compound	space group	case	experiment	functional	remark	result
Pt3Cu5	Cmmm	neutral Cu-on-Pt antisite (next to 8 Cu and 4 Pt), 32-atom cell, Pt-rich	-	HSE06	doubtful: it includes the strain energy of another functional's geometry	E_form 0.1 eV
SrTiF6	-	(110)-oriented film, thickness: approx. 9 Å, indexing: ordered cell, substitution: Cl for outermost F	-	HSE06	-	VBM depth below vacuum 6.5 eV
Li2YLuF8	I-4, tetragonal	-	-	WC	-	electron effective mass 0.58 m_0
Mg2LaPt2	P4/mmm, tetragonal	neutral antisite Pt on the La sublattice (Pt_La), relative to the pure elements, supercell of 30 atoms	-	r2SCAN	-	E_form 2.6 eV
PdAu (100)	Pmma, orthorhombic	7.0 Å slab	-	HSE06	doubtful: the k-mesh, or the interpolation on it, may be too coarse	vacuum work function 5.3 eV
Ga2SeS	R3m, rhombohedral	-	-	r2SCAN	-	calculated largest gap near EF 1.669 eV; calculated ε(lowest unoccupied) − ε(highest occupied) 1.669 eV
Gd2Co2Pb5Si	Amm2	-	-	PBEsol	-	net magnetization 1.4 μ_B/atom
Sr2SiS4	P21/m, monoclinic	substitutional Bi on the S site (Bi_S) (site 2 of 3), 1 out of 16	undoped Sr2SiS4 (monoclinic P21/m): band gap 4.35 eV (powder, diffuse reflectance)	HSE06	-	calculated largest gap near EF 1.324 eV; calculated ε(lowest unoccupied) − ε(highest occupied) 1.200 eV; total spin moment ms of the cell 1 μ_B; largest single-site spin moment (m_max) 0.278 μ_B